At the DFT (PBE) level, HfZr2SiO8 (Pmm2) shows a mass per unit volume of 6.530 g cm⁻³, an average nearest-neighbor distance of 1.990 Å, a cell length a of 3.485 Å, a unit-cell edge length b of 3.514 Å, a unit cell dimension c of 10.74 Å and an avg. NN distance at the Si site (4 neighbors) of 1.917 Å.

According to SevenNet-l3i5 (machine-learned potential), tetragonal vanadium chromium nitride VCrN2 (P4/mmm) has a softest optical mode frequency at q = 0 (negative if unstable) of -168.9 1/cm.

According to MACE-MPA-0 (machine-learned potential), GaBi (R-3m) has a formation energy per atom of 0.13 eV/atom.

According to HSEsol, monoclinic scandium gallium oxide ScGa3O6 (Cm) has a calculated smallest valence-to-conduction band gap at the same k-point of 4.202 eV.

At the optB88-vdW level, romarchite (SnO) shows a Voigt–Reuss–Hill shear modulus of 21.56 GPa, an aggregate Young's modulus Y (VRH) of 54.29 GPa, an elastic tensor component C11 of 86.29 GPa, an elastic tensor component C12 of 76.94 GPa and an elastic tensor component C13 of 16.52 GPa.

At the PET-MAD-S 1.6+D3(BJ) (machine-learned potential) level, monoclinic hafnium platinum sulfide HfPtS4 (P2/m) shows an average volume per atom of 20.5 A^3/atom.

According to DFT-LDA, antifluorite K2Te has an electron effective mass m* of 0.28 m_e.

At the DFT (r2SCAN) level, Mn2SSe (P-6m2) (at 4 GPa) (remark: doubtful: it relaxed to a cell whose proportions differ from the given one's by over 8%) shows an average volume per atom of 18.4 A^3/atom.

At the PET-MAD-S 1.6+D3(BJ) (machine-learned potential) level, trigonal barium iodide BaI2 (P-3m1) shows an E − E(Pnma) of 106.4 meV atom⁻¹.

At the MACE-MPA-0+D3(BJ) (machine-learned potential) level, monoclinic Ge3Si3N8 (Pm) (under biaxial strain of +2.25% in the (001) plane) shows an E(ε) − E(0) of 13.39 meV atom⁻¹ and an average in-plane normal stress (+ tensile, − compressive) of 8.035 GPa.

At the DFT (r2SCAN) level, LiMo3S6 (P-3m1) (at 3 GPa) shows a DOS within ~0.2 eV of E_F of 0.511 states/eV per atom.

According to PET-OMAD-S (machine-learned potential), orthorhombic In2GaN2As (Imm2) has a Voigt–Reuss–Hill shear modulus of 39.68 GPa, an aggregate Young's modulus Y (VRH) of 105.3 GPa, a Poisson's ratio from the Hill-averaged bulk and shear moduli of 0.327, a hardness (Vickers, empirical estimate) of 5.991 GPa, a polycrystalline longitudinal elastic wave velocity v_l of 4.924 km s⁻¹ and a transverse sound velocity v_t of the polycrystalline aggregate of 2.498 km s⁻¹.

According to DFT (PBE), NaRhO2 (Fd-3m) has a softest optical mode frequency at q = 0 (negative if unstable) of 164.8 1/cm.

According to PET-MAD-S 1.6 (machine-learned potential), trigonal BaZn2CTe (P3m1) has an elastic tensor component C44 of 33.82 GPa, a Poisson's ratio from the Hill-averaged bulk and shear moduli of 0.289, a polycrystalline longitudinal elastic wave velocity v_l of 3.905 km s⁻¹, a transverse sound velocity v_t of the polycrystalline aggregate of 2.127 km s⁻¹ and an elastic Debye temperature θ_D of 251.4 K.

At the DFT (PBE) level, trigonal yttrium manganese antimonide YMn2Sb2 (P-3m1) (under 6 GPa) shows an average volume per atom of 22.1 A^3/atom.

At the GFN1-xTB (tight binding) level, B1 AgCl (shear strain of +1.5% between the [001] and [110] directions) shows a calculated smallest valence-to-conduction band gap at the same k-point of 3.130 eV. When unstrained AgCl (Fm-3m) is measured, the smallest direct gap is 5.1 eV (roughly, at an unstated temperature, from the absorption edge).

At the DFT (PBE) level, tetragonal barium lead tin oxide BaPbSn2O6 (P4/mmm) (under biaxial strain of +1.6% in the (001) plane) shows an electron effective mass m* of 0.19 m_e.

At the HSE06@PBE level, orthorhombic BaCO3 (Pnma) shows a calculated smallest valence-to-conduction band gap at the same k-point of 6.069 eV.

According to PBE+D3(BJ), 2H-WSe2 (P63/mmc) (under biaxial strain of -1% in the (0001) plane) has a cell length a of 3.248 Å, a unit cell dimension c of 12.84 Å, a mass per unit volume of 9.676 g cm⁻³, an average nearest-neighbor distance of 2.530 Å, a minimum distance from Se to its nearest neighbors of 2.530 Å and a maximum distance from Se to its first-shell neighbors of 2.530 Å. In experiments on unstrained WSe2 (P63/mmc), the density is 9.32 g/cm³. In experiments on unstrained WSe2 (hexagonal, P63/mmc), a = 3.29, c = 12.95 Å.

At the DFT (PBE) level, MnTiPSb (P3m1) (at 2 GPa) shows a DOS within ~0.2 eV of E_F of 0.640 states/eV per atom, an average band velocity magnitude at E_F of 2.590 10⁵ m/s, a DOS spin polarization near E_F of -35.91 % and a maximum local spin moment of 2.423 μB.

At the PET-OMAD-S (machine-learned potential) level, rhombohedral In2NSb (R3m) shows an average volume per atom of 23.6 A^3/atom.

At the DFT (PBEsol) level, Co3In2P2 (R-3m) shows a DOS within ~0.2 eV of E_F of 0.937 states/eV per atom.

At the DFT (r2SCAN) level, monoclinic scandium aluminum nitride Sc3Al2N5 (C2/m) (under biaxial strain of +3% in the (100) plane) shows a maximum distance from N to its first-shell neighbors of 2.324 Å and a perpendicular strain ε_⊥ along the (100) normal of -1.262 %.

At the Stillinger-Weber (force field) level, rhombohedral mercury zinc sulfide HgZnS2 (R3m) shows a softest optical mode frequency at q = 0 (negative if unstable) of 74.73 1/cm.